Calculated properties

[BEEF-vdW] rhombohedral Zn2GeO4: volume = 14.0 Å³ per atom [experimental value: volume 13.41 Å³/atom (diffraction)]
[DFT (PBEsol)] SrMgSnSe4 (space group Fdd2): volume = 28.1 Å³ per atom [experimental value: volume 28.47 Å³/atom (293 K, diffraction)]
[BLYP] SiB6 (space group Pm-3m): volume = 10.3 Å³ per atom [experimental value: volume 10.06 Å³/atom (diffraction)]
[BLYP] chalcocyanite (CuSO4): volume = 12.8 Å³ per atom [experimental value: volume 11.36 Å³/atom (diffraction)]
[optB88-vdW] Sr2SnSe5 (space group P21212): volume = 27.4 Å³ per atom [experimental value: volume 26.77 Å³/atom (293 K, diffraction)]
[DFT (PBE)] BaPd(IO3)4 (space group P1): volume = 18.1 Å³ per atom [experimental value: volume 16.60 Å³/atom (293 K, diffraction)]
[rVV10] ErPdSb (space group F-43m): volume = 24.1 Å³ per atom
[rev-vdW-DF2] type-I clathrate Ba4Cu3Ge20: volume = 22.8 Å³ per atom [experimental value: volume 22.53 Å³/atom (diffraction)]
[MACE-MPA-0 (a learned potential that was trained on PBE), at its own relaxed structure and not DFT's] hexagonal Laves phase YOs2: volume = 18.2 Å³ per atom
[r²SCAN0] chalcopyrite CuGaS2: volume = 18.6 Å³ per atom [experimental value: volume 18.72 Å³/atom (diffraction)]
[revPBE+D3] hexagonal Mn3Ge: volume = 11.7 Å³ per atom
[DFT (r2SCAN)] K3GdF6 (space group P21/c): volume = 18.9 Å³ per atom
[optB88-vdW] Pb3BiV3O12 (space group Cc): volume = 16.6 Å³ per atom
[PBE0] corundum (Al2O3): volume = 8.5 Å³ per atom [experimental value: volume 8.49 Å³/atom (298 K, diffraction)]
[MACE-MPA-0 (a learned potential that was trained on PBE), at its own relaxed structure and not DFT's] rock-salt NaF (space group Fm-3m): volume = 13.3 Å³ per atom [experimental value: volume 12.44 Å³/atom (303 K, diffraction)]
[vdW-DF3-opt2] tetragonal Na3PS4 (space group P-421c): volume = 20.9 Å³ per atom [experimental value: volume 21.44 Å³/atom (300 K, diffraction)]